| compound | space group | case | theory | result | experimental value |
|---|---|---|---|---|---|
| Zr12In3Ga | P4/mmm | neutral In-on-Zr antisite (site 2 of 5), 32-atom cell | HISS | density of states within about 0.4 eV of the Fermi energy 0.682 states/eV per atom | - |
| V4Al3 | I4/mmm | (100) surface plane, 7.8 Å thick layer | r2SCAN+rVV10 | density of states within about 0.2 eV of the Fermi energy 0.820 states/eV per atom | - |
| V2RhPd2 | I4/mmm | (001) surface plane, 9.4 Å thick layer | HSE06 hybrid DFT | density of states within about 0.2 eV of the Fermi energy 0.453 states/eV per atom | - |
| Ge2SnTe4 | C2/m | - | DFT (PBEsol) | elastic Debye temperature θ_D 169.0 K | - |
| V2W3CN4 | P3m1 | neutral N-site vacancy (site 3 of 4), 40-atom cell, chemical potentials of the pure elements | r2SCAN+SOC | formation energy E_f 0.3 eV | - |
| dibarium trisilicate | P21/c | (100) surface plane, 12.4 Å thick layer | DFT (PBEsol) | E_vac − E_CBM 1.5 eV | - |
| scheelite-type YVO4 | I41/a | - | DFT (PBEsol) | calculated band gap E_g 2.8 eV | YVO4 (zircon, I41/amd): band gap = 3.8 eV (single crystal, optical absorption and reflectance) |
| CaMgSc2Zn4 | R-3m | - | r2SCAN+rVV10 | volume 19 A^3/atom | - |